Task: estimate the PBE0 result for Li2CdTe2 [P21/m] (at 1 GPa).
Answer: computed energy band gap 2.2 eV

Task: estimate the HSE06+D3 result for Au2MgF12 [P-4m2].
Answer: computed energy band gap 3.6 eV

Q: What does PBEsol+DMFT give for Ti3Te4 [R-3m]?
A: The computed energy band gap is 0.0 eV.

Q: What does DFT (LDA) give for CrC2 [P6/mmm] (remark: not the ground state; doubtful: it relaxed to a cell whose proportions differ from the given one's by over 8%)?
A: The computed energy band gap is 0.0 eV.

Task: estimate the rev-vdW-DF2 result for Sn2HfS5Se [Cm].
Answer: computed energy band gap 0.4 eV

Task: estimate the TM result for Pt2VS6 [P-3m1].
Answer: computed energy band gap 0.0 eV

Q: What does hybrid DFT (HSE06) give for WMoZrO8 [Cm]?
A: The computed energy band gap is 4.2 eV.

Task: estimate the hybrid DFT (HSE06) result for CsS3I [R3m].
Answer: computed energy band gap 2.5 eV

Q: What does PBEsol+DMFT give for NbRuCoAl [Pmmm]?
A: The computed energy band gap is 0.0 eV.

Q: What does hybrid DFT (HSE06) give for ZnHgCd2Se4 [Pm]?
A: The computed energy band gap is 1.1 eV.

Task: estimate the DFT (LDA) result for Bi2OS2 [P4/nmm] (-2.25% biaxial strain parallel to (001), zero out-of-plane strain).
Answer: computed energy band gap 0.9 eV
In experiments on Bi2OS2 (P4/nmm), the optical gap is 0.99 eV (from a Tauc plot that assumes a direct transition, at an unstated temperature, by diffuse reflectance, on a powder).

Task: estimate the hybrid DFT (HSE06) result for niobium gallium carbide (Nb2GaC) [R-3m].
Answer: computed energy band gap 0.0 eV